DFT results

Calculations on MoReS2Se2 [P-6m2, no. 187] with r2SCAN+rVV10 yield a density of states within about 0.2 eV of the Fermi energy of 0.379 states/eV per atom.

With r2SCAN, we obtain for tantalum tungsten nitride (TaWN2) [Imm2, no. 44] a V/N of 10.5 Å³ per atom.

With HSE06, we obtain for barium titanium tin oxide (Ba2TiSnO6) [P4/mmm, no. 123] a computed band-gap energy of 3.30 eV.

With PBE+D3(BJ), we obtain for B1 lithium chloride (+2% biaxial strain parallel to (001)) a strain energy of 2.094 meV/atom and a mean in-plane normal stress in the tension-positive convention of 1.416 GPa.

With PBEsol, we obtain for NaAgO [I4/mmm] a hole effective mass (harmonic mean over directions) of 3.383 m0.

With PBE, we obtain for copper tin oxide (CuSnO2) [I4mm, no. 107] a V/N of 16.1 Å³ per atom.

With LDA, we obtain for MoSeTe [P63mc, no. 186] (remark: without LO-TO splitting) a highest-frequency Γ mode without LO–TO splitting of 322 cm⁻¹.

With r2SCAN, we obtain for indium aluminum arsenide (In2AlAs3) [I-4m2, no. 119] (-3.6% (110) biaxial strain, out-of-plane dimension fixed) a strain energy of 33.16 meV/atom and a mean in-plane normal stress in the tension-positive convention of -6.005 GPa.

Calculations on Mo2V2S7Te [P3m1, no. 156] with r2SCAN+rVV10 yield a magnetic moment per atom of 0.15 μ_B/atom.

Calculations on VGeSi [Fdd2, no. 43] with AM05 yield a ΔH_f of -0.39 eV per atom.

With r2SCAN, we obtain for iron cobalt telluride (FeCoTe2) [Imm2, no. 44] (remark: doubtful: it includes the strain energy of another functional's geometry) a ΔH_f of 0.11 eV per atom.

With PBE, we obtain for niobium manganese silicide (Nb5Mn5Si6) [P31m, no. 157] a magnetic moment per atom of 0.58 μ_B/atom.

Calculations on manganese molybdenum nitride (MnMoN2) [P-6m2, no. 187] with PBEsol (remark: not the ground state) yield a magnetic moment per atom of 0.72 μ_B/atom.

With SevenNet-l3i5 (machine-learned potential), we obtain for β-cobalt a G_H of 63.02 GPa, a VRH-averaged elastic modulus E of 156.1 GPa, an elastic constant C11 of 131.9 GPa, an elastic constant C12 of 83.35 GPa, an elastic constant C44 of 116.8 GPa and a Poisson's ratio (Voigt–Reuss–Hill average) of 0.239. In experiments on it, the Young's modulus is 199.7 GPa (β (fcc), 298 K), the C11 is 225 GPa (298 K), the C12 is 160 GPa (298 K), the C44 is 92 GPa (298 K) and the Poisson's ratio is 0.337 (β (fcc), 298 K). In experiments on Co (P63/mmc), the shear modulus is 75 GPa.

Calculations on tin selenide [P63/mmc, no. 194] with r2SCAN+rVV10 yield a V/N of 27.0 Å³ per atom. As measured, SnSe (Fm-3m) has a volume of 27.27 Å³/atom (diffraction).

With PBEsol, we obtain for niobium vanadium oxide (NbVO5) [Cm, no. 8] (-1.2% biaxial strain parallel to (010)) a unit cell dimension a of 12.10 Å, a lattice constant b of 3.730 Å, a volumetric mass density of 4.157 g/cc, a mean nearest-neighbour distance of 1.759 Å, a maximum first-shell bond length around vanadium of 2.028 Å and a strain component in the direction normal to (010) of 0.857 %.

With rSCAN, we obtain for iridium nickel silicide (IrNiSi2) [Pmn21, no. 31] a density of states within about 0.2 eV of the Fermi energy of 0.162 states/eV per atom.

With HSEsol, we obtain for cadmium aluminum gallium sulfide (CdAlGaS4) [I-4, no. 82] (-1% biaxial strain parallel to (110)) a computed band-gap energy of 3.45 eV.

Calculations on rock-salt ZrC [Fm-3m] with revPBE yield a compression modulus of 216 GPa. Measurements on ZrC (Fm-3m) find a bulk modulus of 223 GPa (cubic, polycrystal, 293 K).

Calculations on magnesium germanium nitride [R-3m, no. 166] with PET-MAD-S 1.6 (machine-learned potential) (remark: without LO-TO splitting) yield a highest-frequency Γ mode without LO–TO splitting of 734 cm⁻¹.

With HSE06@PBE, we obtain for W3MoSe4Te4 [Pm, no. 6] (-1.2% uniaxial deformation along [100]) a computed band-gap energy of 1.30 eV.

With PET-OMat-S (machine-learned potential), we obtain for tantalum nitride [P63/mmc, no. 194] (-1.5% biaxial strain parallel to (0001)) a strain energy of 10.74 meV/atom and a mean in-plane normal stress in the tension-positive convention of -10.91 GPa.

Calculations on CdZnSSe [P3m1] (+1.2% uniaxial strain along [0001]) with PBEsol (remark: without LO-TO splitting) yield a highest-frequency Γ mode without LO–TO splitting of 274 cm⁻¹.

Calculations on ordered Sn0.875Si0.125 [P-43m, no. 215] with r2SCAN+rVV10 (remark: doubtful) yield a G_H of 21.05 GPa, a VRH-averaged elastic modulus E of 55.31 GPa, an elastic constant C11 of 70.97 GPa, an elastic constant C12 of 38.74 GPa, an elastic constant C44 of 25.17 GPa and a Poisson's ratio (Voigt–Reuss–Hill average) of 0.314.